Computed values

Q: What does PET-OMat-S (machine-learned potential) give for Hf5 N6 Ti1 (space group P2/m)?
A: The shear modulus (VRH average) is 139.7 GPa, the Young's modulus (Voigt–Reuss–Hill average) is 353.2 GPa, the Poisson's ratio (Hill) is 0.265, the speed of sound (longitudinal, polycrystalline) is 5.915 km s⁻¹, the v_t (polycrystal) is 3.346 km s⁻¹ and the Debye temperature from elastic wave velocities is 492.8 K.

Task: estimate the PET-OMat-S (machine-learned potential) result for Mo1 Ni2 (space group P63/mmc).
Answer: shear modulus (VRH average) 104.6 GPa, Young's modulus (Voigt–Reuss–Hill average) 272.8 GPa, C11 381.6 GPa, C12 161.3 GPa, C13 156.6 GPa and C33 372.0 GPa

Task: estimate the PET-OMat-S (machine-learned potential) result for As1 Ga3 In1 N3 (space group Cm).
Answer: shear modulus (VRH average) 50.55 GPa, Young's modulus (Voigt–Reuss–Hill average) 130.9 GPa, Poisson's ratio (Hill) 0.295, theoretical Vickers hardness (H_v, empirical model) 7.633 GPa, speed of sound (longitudinal, polycrystalline) 5.420 km s⁻¹ and v_t (polycrystal) 2.923 km s⁻¹

Q: What does GGA-PBEsol give for BiCrO3 (bismuth chromite) (space group R32)?
A: The shear modulus (VRH average) is 41.39 GPa, the Young's modulus (Voigt–Reuss–Hill average) is 113.9 GPa, the C11 is 244.7 GPa, the C12 is 154.2 GPa, the C13 is 129.2 GPa and the C33 is 146.3 GPa.

Q: What does GGA-PBEsol give for wurtzite aluminium nitride (space group P63mc)?
A: The shear modulus (VRH average) is 119.3 GPa, the Young's modulus (Voigt–Reuss–Hill average) is 298.9 GPa, the C11 is 379.8 GPa, the C12 is 137.2 GPa and the C13 is 107.3 GPa.
Measurements on AlN (P63mc) find a shear modulus of 131 GPa (ceramic, average over several tests, plate impact tests), a Young's modulus of 345 GPa (bulk value), a C11 of 410 GPa (wurtzite, 300 K), a C12 of 149 GPa and a C13 of 100 GPa.

Q: What does PET-OMat-S (machine-learned potential) give for Ge1 O8 Sn3 (space group P-4m2)?
A: The shear modulus (VRH average) is 51.07 GPa, the Young's modulus (Voigt–Reuss–Hill average) is 136.9 GPa, the Poisson's ratio (Hill) is 0.340, the speed of sound (longitudinal, polycrystalline) is 6.053 km s⁻¹, the v_t (polycrystal) is 2.981 km s⁻¹ and the Debye temperature from elastic wave velocities is 419.5 K.

Q: What does Stillinger-Weber (force field) give for Cd2HgTe3 (space group I-4m2)?
A: The shear modulus (VRH average) is 17.98 GPa, the Young's modulus (Voigt–Reuss–Hill average) is 47.28 GPa, the C11 is 68.70 GPa, the C12 is 25.61 GPa, the C13 is 33.27 GPa and the C33 is 60.92 GPa.

Task: estimate the SevenNet-l3i5 (machine-learned potential) result for Pd1 Pt1 Si1 (space group Pm).
Answer: shear modulus (VRH average) 26.87 GPa, Young's modulus (Voigt–Reuss–Hill average) 76.95 GPa, Poisson's ratio (Hill) 0.432, speed of sound (longitudinal, polycrystalline) 4.237 km s⁻¹, v_t (polycrystal) 1.470 km s⁻¹ and Debye temperature from elastic wave velocities 203.2 K

Task: estimate the PET-OMat-S (machine-learned potential) result for C2 Si1 Ti1 (space group R3m).
Answer: shear modulus (VRH average) 67.83 GPa, Young's modulus (Voigt–Reuss–Hill average) 179.9 GPa, C11 317.3 GPa, C12 100.9 GPa, C13 91.94 GPa and C33 347.2 GPa

Q: What does Stillinger-Weber (force field) give for Cd6 S1 Te5 (space group P-4m2)?
A: The shear modulus (VRH average) is 21.95 GPa, the Young's modulus (Voigt–Reuss–Hill average) is 56.68 GPa, the C11 is 76.06 GPa, the C12 is 25.40 GPa, the C13 is 33.88 GPa and the C33 is 68.70 GPa.

Q: What does GGA-PBE give for monoclinic hafnium dioxide (space group P21/c)?
A: The shear modulus (VRH average) is 98.79 GPa, the Young's modulus (Voigt–Reuss–Hill average) is 255.2 GPa, the Poisson's ratio (Hill) is 0.292, the speed of sound (longitudinal, polycrystalline) is 5.801 km s⁻¹ and the v_t (polycrystal) is 3.146 km s⁻¹.
Experimentally, HfO2 (P21/c) has a shear modulus of 109.2 GPa (powder, sonic resonance at room temperature) and a Young's modulus of 246 GPa (monoclinic, ceramic, 298 K). Experimentally, HfO2 (phase not stated) has a Poisson's ratio of 0.25 (bulk value).

Q: What does WC give for AlNbO4 (aluminium niobate) (space group P2/c)?
A: The shear modulus (VRH average) is 93.85 GPa, the Young's modulus (Voigt–Reuss–Hill average) is 244.7 GPa, the Poisson's ratio (Hill) is 0.304, the speed of sound (longitudinal, polycrystalline) is 8.120 km s⁻¹ and the v_t (polycrystal) is 4.312 km s⁻¹.

Q: What does PET-OMat-S (machine-learned potential) give for Ti2GaSeS2 (space group C2)?
A: The shear modulus (VRH average) is 33.71 GPa, the Young's modulus (Voigt–Reuss–Hill average) is 86.96 GPa and the maximum phonon frequency at Γ (simulation cell) is 312.9 cm^-1.

Q: What does MACE-MPA-0 (machine-learned potential) give for Al2 La3 O9 Ti1 (space group P4/mmm)?
A: The shear modulus (VRH average) is 109.9 GPa, the Young's modulus (Voigt–Reuss–Hill average) is 278.4 GPa, the C11 is 337.9 GPa, the C12 is 132.2 GPa, the C13 is 136.8 GPa and the C33 is 306.2 GPa.

Q: What does MACE-MPA-0 (machine-learned potential) give for Mn2TeSe (space group P3m1)?
A: The shear modulus (VRH average) is 13.47 GPa, the Young's modulus (Voigt–Reuss–Hill average) is 36.27 GPa, the C11 is 59.28 GPa, the C12 is 30.84 GPa, the C13 is 27.85 GPa and the C33 is 61.89 GPa.

Task: estimate the GFN1-xTB (tight binding) result for wurtzite gallium(III) arsenide (space group P63mc) (on the lattice of AlAs).
Answer: shear modulus (VRH average) 32.26 GPa, Young's modulus (Voigt–Reuss–Hill average) 87.06 GPa, C11 143.8 GPa, C12 79.64 GPa, C13 61.70 GPa and C33 173.5 GPa
As measured, unstrained GaAs (F-43m) has a shear modulus of 48.7 GPa and a Young's modulus of 119 GPa (single crystal).